wulfenite (PbMoO4) (I41/a): theory against experiment

Poisson's ratio. Experiment gives 0.35, 0.348 (298 K, Hill average from single-crystal elastic constants, ultrasonic pulse) and 0.342 (298 K, Hill average from single-crystal elastic constants, ultrasonic pulse). Calculations give 0.34 with rVV10, 0.351 with LAK, 0.338 with optB86b-vdW, 0.35 with r²SCAN0, 0.349 with PBE0, 0.35 with DFT-HSE06, 0.344 with r²SCAN+rVV10, 0.35 with DFT (LDA), 0.338 with SCAN, 0.341 with DFT-PBEsol, 0.344 with DFT-PBE, 0.341 with DFT-r2SCAN, 0.334 with vdW-DF2 and 0.34 with AM05.

C11. Experiment gives 109.2 GPa (experiment of Coquin 1971) and 107.2 GPa (single crystal). Calculations give 104 GPa with DFT-HSE06, 126 GPa with DFT (LDA), 105 GPa with PBE0, 114 GPa with r²SCANh, 89.3 GPa with BLYP, 114 GPa with DFT-PBEsol, 117 GPa with HSEsol, 113 GPa with DFT-r2SCAN, 98 GPa with DFT-PBE, 97.6 GPa with vdW-DF2, 113 GPa with vdW-DF-cx, 108 GPa with revTPSS, 98.08 GPa with PET-OMat-S (machine-learned potential) and 110 GPa with rev-vdW-DF2.

Volume. Measurements give 14.90 Å³/atom (diffraction). Calculations give 15.13 Å³/atom with PBE0, 16.38 Å³/atom with RPBE, 13.96 Å³/atom with DFT (LDA), 14.81 Å³/atom with MS2, 14.55 Å³/atom with HSEsol, 14.96 Å³/atom with DFT-r2SCAN, 15.24 Å³/atom with LAK, 15.37 Å³/atom with rVV10, 14.75 Å³/atom with optB86b-vdW, 14.69 Å³/atom with vdW-DF-C09, 14.98 Å³/atom with PBEsol, at 300 K with vibrations, on the crystal relaxed again in that, 15.16 Å³/atom with DFT-HSE06, 15.57 Å³/atom with DFT-PBE and 14.69 Å³/atom with DFT-PBEsol.